DFT results

Formula	Symmetry	Functional	Remark	Cell volume per atom [Å³/atom]	expt.
ordered MgSe$_{0.75}$S$_{0.25}$	P-43m	PET-OMat-S (machine-learned potential)	-	26.0	-
CrPtNi$_{3}$	C2/m	r2SCAN	-	11.6	-
YPo	Fm-3m	r2SCAN+rVV10	-	31.3	volume = 30.53 Å³/atom (diffraction)
Ti6CuTeSe	P-6	SevenNet-0 (machine-learned potential)	-	17.0	-
PdAg$_{4}$Zn$_{5}$	P4/mmm	PBEsol	-	14.9	-
CrFe$_{2}$Pd$_{8}$	C2/m	PET-OMat-S (machine-learned potential)	not the ground state	14.7	-
LaYCu4Si4	Cmmm	HSE06	-	16.5	-
Tl$_{5}$BiSe$_{4}$	C2/m	r2SCAN	-	32.2	-
Sn$_{4}$S$_{5}$	I4/m	PET-OMAD-S (machine-learned potential)	-	23.7	-
Y$_{2}$Au$_{2}$ZnHg$_{2}$	Cm	HSE06	-	21.8	-
CsPbInBr5Cl	P1	PBEsol	-	40.3	-
Sr$_{2}$IrPtSn$_{4}$	Amm2	BLYP	-	27.0	-
Sn$_{4}$SO$_{2}$Se$_{3}$Te$_{2}$	Pm	r2SCAN+rVV10	-	26.3	-
ordered BeSe$_{0.5}$Te$_{0.5}$	I-42d	HSE06	-	19.6	-
Ag$_{4}$AuSnBiSb	I2$_{1}$2$_{1}$2$_{1}$	r2SCAN	-	21.2	-
Ba$_{3}$Zn$_{2}$NiO$_{6}$	C2	r2SCAN	-	16.7	-
Y8CoAg2	C2/m	PBEsol	-	25.5	-
ordered Sn$_{0.5}$Ge$_{0.5}$PtO$_{4}$	Immm	r2SCAN+rVV10	-	10.7	-
BaPdZnAl	R3m	PET-OMAD-S (machine-learned potential)	-	24.0	-
ScZrZn2	Fm-3m	r2SCAN+SOC	-	18.4	-
MoPtNi2	I-4m2	PBEsol	-	12.7	-
InBiSe$_{2}$	Cm	r2SCAN	-	30.3	-
Hf$_{4}$ZrC$_{2}$N$_{3}$	I4mm	PBEsol	-	11.8	-
ordered Sr$_{0.75}$Ca$_{0.25}$HfSb$_{2}$	R-3m	PBEsol	-	28.4	-